Computed values

Crystal  Symmetry  Case  Functional  Remark  Result  experiment
BiSb3S6  P2_1/m  -  HSE06  -  computed largest E_g near the Fermi energy 1.532 eV; computed energy gap between occupied and unoccupied states 1.532 eV  -
ordered Cd0.875Hg0.125S  P3m1  Hg_Cd^× (site 7 of 7), 48-atom cell  TPSSh  -  computed largest E_g near the Fermi energy 1.451 eV; computed energy gap between occupied and unoccupied states 1.451 eV  -
ordered Ga0.25Al0.75As0.5Sb0.5  P-4m2  -  HSE06  -  computed largest E_g near the Fermi energy 1.536 eV; computed energy gap between occupied and unoccupied states 1.536 eV  -
Cd3Pb4S7  Cm  Cd_Pb^× (site 3 of 4), 42-atom cell  B3LYP+SOC  -  computed largest E_g near the Fermi energy 1.626 eV; computed energy gap between occupied and unoccupied states 1.626 eV  -
Zn2STe  Cm  -  HSE06  -  computed largest E_g near the Fermi energy 1.151 eV; computed energy gap between occupied and unoccupied states 1.151 eV  ZnS0.5Te0.5 (alloy): band gap = 2.36 eV
Ba2NaO6I  I4/mmm  F_O, 1 in 18  r²SCAN  -  computed largest E_g near the Fermi energy 1.294 eV; computed energy gap between occupied and unoccupied states 0.684 eV  -
Sn2ZrHf2Se10  P-3m1  -  TM  -  computed largest E_g near the Fermi energy 0.535 eV; computed energy gap between occupied and unoccupied states 0.535 eV  -
ordered In0.625Al0.375As  Cm  -  HSE06  -  computed largest E_g near the Fermi energy 1.141 eV; computed energy gap between occupied and unoccupied states 1.141 eV  -
ReMo2NbTe8  Pmm2  Se_Te (site 4 of 4), 1 in 32  r²SCAN  -  computed largest E_g near the Fermi energy 0.677 eV; computed energy gap between occupied and unoccupied states 0.677 eV  -
tetragonal SrTiO3  I4/mcm  Lu substituting for Sr, 1 in 8  LDA  -  computed largest E_g near the Fermi energy 2.237 eV; computed energy gap between occupied and unoccupied states 0.000 eV  undoped SrTiO3 (perovskite, I4/mcm): band gap = 3.22 eV (single crystal, 8 K, photoluminescence)
ordered Sc0.5Al0.5N  Pm  -  GGA-PBEsol  -  computed largest E_g near the Fermi energy 0.676 eV; computed energy gap between occupied and unoccupied states 0.676 eV  -
ordered W0.25Mo0.75Se1.5Te0.5  Pm  V_Te^× (next to 2 Mo and 1 W), 24-atom cell  r²SCAN+rVV10  -  computed largest E_g near the Fermi energy 0.414 eV; computed energy gap between occupied and unoccupied states 0.414 eV  -
WMo3S4Se4  P-6m2  -  HSE06+D3  -  computed largest E_g near the Fermi energy 1.309 eV; computed energy gap between occupied and unoccupied states 1.309 eV  -
Li2Cu2TeO6  C2/m  neutral Cu vacancy, 33-atom cell  HSE06  doubtful  computed largest E_g near the Fermi energy 1.270 eV  -
Al2GaP2As  Cm  Cu_i^×, 36-atom cell  GGA-PBEsol  -  computed largest E_g near the Fermi energy 1.276 eV; computed energy gap between occupied and unoccupied states 0.000 eV  -
Ca2GeS4  Ama2  -  HSE06  -  computed largest E_g near the Fermi energy 3.619 eV; computed energy gap between occupied and unoccupied states 3.619 eV  -
hexagonal-diamond Ge  P63/mmc  Fe substituting for Ge, 1 in 48  HSE06  -  computed largest E_g near the Fermi energy 0.819 eV; computed energy gap between occupied and unoccupied states 0.819 eV  -
InBi3Sn2Se8  C2/m  -  TM  -  computed largest E_g near the Fermi energy 0.441 eV; computed energy gap between occupied and unoccupied states 0.441 eV  -
TaInSr2O6  C2/m  S_O (3-fold site), 1 in 24  evGW0@r²SCAN  -  computed largest E_g near the Fermi energy 5.538 eV; computed energy gap between occupied and unoccupied states 5.538 eV  undoped TaInSr2O6 (P21/c): band gap = 3.84 eV (powder, diffuse reflectance)
V2HfSrO8  C2/m  S_O (site 2 of 3), 1 in 32  GGA-PBEsol  -  computed largest E_g near the Fermi energy 2.499 eV; computed energy gap between occupied and unoccupied states 2.499 eV  -
Ba2TiO4 (barium orthotitanate)  P2_1/c  Lu_Ti, 1 in 4  GGA-PBEsol  -  computed largest E_g near the Fermi energy 3.369 eV; computed energy gap between occupied and unoccupied states 0.344 eV  -
KTaO3  Cmmm  neutral O vacancy (site 2 of 3), 40-atom cell  HSE06  doubtful: the moment doesn't fit the electron count, so bands are partly filled on this k-mesh  computed largest E_g near the Fermi energy 2.647 eV; computed energy gap between occupied and unoccupied states 0.000 eV; total spin magnetic moment of the cell 1 Bohr magnetons; largest single-site spin moment (m_max) 0.120 Bohr magnetons  undoped KTaO3 (perovskite, Pm-3m): band gap = 3.5 eV
WTe2 (tungsten ditelluride)  -  Se_Te in a sheet, 4.17% Se  TPSS  -  computed largest E_g near the Fermi energy 1.142 eV; computed energy gap between occupied and unoccupied states 1.142 eV  -
ZnHg3Cd2S6  P3m1  V_Hg^× (site 2 of 3), 48-atom cell  vdW-DF-cx  -  computed largest E_g near the Fermi energy 0.344 eV; computed energy gap between occupied and unoccupied states 0.000 eV  -
Al3PAs2  Imm2  Ge_Al (next to 2 As and 2 P), 1 in 15  AM05  -  computed largest E_g near the Fermi energy 1.240 eV; computed energy gap between occupied and unoccupied states 0.000 eV  -
YBaF5  P4/mmm  Gd_Y, 1 in 4  TASK  -  computed largest E_g near the Fermi energy 6.848 eV; computed energy gap between occupied and unoccupied states 6.848 eV  -
4H-GeC  P63mc  neutral Ge vacancy (site 1 of 2), 32-atom cell  B1WC  -  computed largest E_g near the Fermi energy 0.865 eV; computed energy gap between occupied and unoccupied states 0.000 eV  -
NbTiAlO6  Cc  Cd_Al, 1 in 4  BEEF-vdW  doubtful  computed largest E_g near the Fermi energy 2.330 eV  -
BaInTaO5  C2/c  neutral In-on-Ta antisite, 32-atom cell  HSE06  -  computed largest E_g near the Fermi energy 2.161 eV; computed energy gap between occupied and unoccupied states 1.652 eV; total spin magnetic moment of the cell 2 Bohr magnetons; largest single-site spin moment (m_max) 0.730 Bohr magnetons  -
karrooite (magnesium dititanate)  -  Fe_Mg, 1 in 6  HSE06  -  computed largest E_g near the Fermi energy 1.674 eV; computed energy gap between occupied and unoccupied states 1.670 eV; total spin magnetic moment of the cell 4 Bohr magnetons; largest single-site spin moment (m_max) 3.531 Bohr magnetons  undoped MgTi2O5 (pseudobrookite, Cmcm): band gap = 3.4 eV
Ba4N2HI  R-3m  Se_I, 1 in 4  r²SCAN  -  computed largest E_g near the Fermi energy 1.265 eV; computed energy gap between occupied and unoccupied states 0.000 eV  -
ordered Ga0.4Al0.6P  I-4m2  O_i^×, 50-atom cell  PBEsol+D3(BJ)  -  computed largest E_g near the Fermi energy 1.505 eV; computed energy gap between occupied and unoccupied states 1.505 eV  -